Task: estimate the PBE0@PBE result for Sn4S2SeTe (Pm) (-1% biaxial strain in the (100) plane).
Answer: calculated band gap 1.3 eV

Task: estimate the DFT (PBE) result for Sn2PbSiO8 (C2).
Answer: calculated band gap 0.4 eV

Task: estimate the GW (G₀W₀@PBE) result for HfSSe (P3m1).
Answer: calculated band gap 1.3 eV

Task: estimate the B3LYP result for CsBrF (I4/mmm).
Answer: calculated band gap 4.3 eV

Task: estimate the WC result for Na4LiF5 (R-3m) (+1% axial strain in the [0001] direction).
Answer: calculated band gap 6.4 eV

Q: What does DFT (PBEsol) give for Ba2GeVS6 (P-3m1)?
A: The calculated band gap is 0.0 eV.

Task: estimate the HSE06@PBE result for WMo3O12 (Pm) (-0.5% equibiaxial strain in (001)).
Answer: calculated band gap 2.8 eV

Q: What does PBE+D3 give for an isolated sheet of Al2SeS (in-plane εxx = εyy = -0.75%)?
A: The calculated band gap is 2.1 eV.

Task: estimate the HSEsol result for 1T-titanium diselenide.
Answer: calculated band gap 0.0 eV
Experiment gives it a band gap of 0.08 eV (1T, normal state (1x1x1), 300 K, ARPES).

Q: What does hybrid DFT (HSE06) give for tetragonal BTO (-1% axial strain in the [100] direction)?
A: The calculated band gap is 3.3 eV.
As measured, unstrained BaTiO3 (perovskite, P4mm) has a band gap of 3.3 eV (approximate).

Task: estimate the HSE06@PBE result for Mg6CdZnSe8 (Cmmm).
Answer: calculated band gap 1.1 eV

Q: What does DFT (r2SCAN) give for TiSiC2 (P3m1)?
A: The calculated band gap is 1.4 eV.